r2SCAN meta-GGA gives KNaTa₂O₆ (space group #123) a volume of 12 Å3/atom. r²SCAN+rVV10 predicts that Tl₃Cd₂UTe₆ (space group #12) has a volume of 33 Å3/atom. r²SCAN+rVV10 gives PdRh₃Te₈ (space group #12) a volume of 24 Å3/atom. r²SCAN+rVV10 gives Ba₈Te₄Se₃S (space group #166) a volume of 39 Å3/atom. r2SCAN meta-GGA predicts that Sc₂AuSn (space group #11) has a volume of 22 Å3/atom. r²SCAN+rVV10 gives Ba₂Pt₄SnBi₃ (space group #115) a volume of 26 Å3/atom. r2SCAN meta-GGA gives Zr₃Ni₁₂In (space group #123) a volume of 13 Å3/atom. r2SCAN meta-GGA gives HfTi₂NiPd₃As₄ (space group #6) a volume of 17 Å3/atom. r2SCAN meta-GGA gives HfNbIr₆ (space group #123) a volume of 15 Å3/atom. r²SCAN+rVV10 predicts that TlBaPSe₄ (space group #11) has a volume of 30 Å3/atom. r2SCAN meta-GGA gives BaScBS₄ (space group #11) a volume of 21 Å3/atom. r2SCAN meta-GGA predicts that Pd4Cu5Al (space group P-1) has a volume of 13 Å3/atom. r²SCAN+rVV10 predicts that AlAsBr₆ (space group #12) has a volume of 32 Å3/atom. In the lab, C13H6S12 (P-1) shows a volume of 15.35 Å³/atom (150 K, diffraction). r²SCAN+rVV10 predicts that C₁₃H₆S₁₂ (space group #2) has a volume of 15 Å3/atom. r2SCAN meta-GGA gives Ca₆Ga₂Sn (space group #71) a volume of 31 Å3/atom. r2SCAN meta-GGA predicts that ScAuZn2 (space group Fm-3m) has a volume of 16 Å3/atom. r2SCAN meta-GGA gives Cs₂SnF₄ (space group #63) a volume of 26 Å3/atom. r²SCAN+U predicts that Sr₂TmMoO₆ (space group #12) has a volume of 14 Å3/atom. r²SCAN+U gives Ba₃CaCo₂O₈ (space group #164) a volume of 16 Å3/atom. r2SCAN meta-GGA gives Y₃Rh₉Zn₃Si₂ (space group #189) a volume of 16 Å3/atom. r²SCAN+U+rVV10 gives AlCrO₂Cl₂ (space group #25) a volume of 15 Å3/atom. r2SCAN meta-GGA predicts that La15Ge9O (space group P63mc) has a volume of 29 Å3/atom. r2SCAN meta-GGA gives CrPd3Au2 (space group Cmmm) a volume of 16 Å3/atom. r²SCAN+rVV10 gives Cs₂NaLiTe₂ (space group #115) a volume of 37 Å3/atom. r2SCAN meta-GGA gives Rh₂MnGa (space group #225) a volume of 14 Å3/atom. r2SCAN meta-GGA gives Ir₄Zn₅Ga (space group #12) a volume of 14 Å3/atom. r2SCAN meta-GGA predicts that LuYO₃ (space group #5) has a volume of 14 Å3/atom. r²SCAN+rVV10 gives Li2SeO3 (space group P-1) a volume of 12 Å3/atom. r²SCAN+rVV10 gives Sr₂YAgSe₄ (space group #10) a volume of 27 Å3/atom. r²SCAN+rVV10 predicts that KYbGeSe₄ (space group #4) has a volume of 28 Å3/atom. r2SCAN meta-GGA gives Hf₃Ga₂Al₄ (space group #12) a volume of 18 Å3/atom. r²SCAN+rVV10 predicts that Ca₈P₅ (space group #38) has a volume of 25 Å3/atom.